LuYOsAu (space group F-43m) / PET-MAD-S 1.6 (machine-learned potential) / energy of formation: -0.57 eV per atom
anti-K2NiF4-type Ca$_{4}$As$_{2}$O / PET-OMAD-S (machine-learned potential) (remark: without LO-TO splitting) / top optical phonon: 428 cm⁻¹
orthorhombic ordered Ga$_{0.25}$Al$_{0.75}$N (space group Pmc2$_{1}$), ordered Pmc21 structure with 33% unlike-atom pairs / DFT-LDA / calculated band gap: 3.36 eV [lab value: Ga0.25Al0.75N (alloy, wurtzite, P63mc): band gap 5.25 eV (film, 300 K, deep-UV photoluminescence)]
hexagonal SnSe (space group P6$_{3}$/mmc) / PET-MAD-S 1.6 (machine-learned potential) (remark: doubtful: it includes the strain energy of another functional's geometry) / energy relative to the Pnma structure: 90.02 meV/atom
rutile SnO$_{2}$, (110)-plane biaxial strain: -1.2% / PET-MAD-S 1.6 (machine-learned potential) / lowest optical phonon at the zone centre (negative if imaginary): 90.34 cm⁻¹
cubic NaSn$_{2}$ (space group Fd-3m) / DFT (PBE) (remark: without LO-TO splitting) / top optical phonon: 196 cm⁻¹
Ba2PbO4 (space group I4/mmm), on the lattice of Ba2SnO4 / DFT (PBE) / elastic constant C33: 211.2 GPa / elastic constant C44: 40.47 GPa / Poisson's ratio (Hill average): 0.312 / longitudinal speed of sound in a polycrystal: 5.021 km/s / transverse speed of sound in a polycrystal: 2.623 km/s / elastic Debye temperature: 338.9 K
monoclinic NiSnTa$_{2}$O$_{8}$ (space group C2/m) / DFT (PBE) / density: 6.532 g/cm³ / mean distance to the nearest neighbour: 1.888 Å / lattice constant a: 8.888 Å / lattice constant b: 5.938 Å / lattice constant c: 6.432 Å / β of the conventional cell: 91.71 °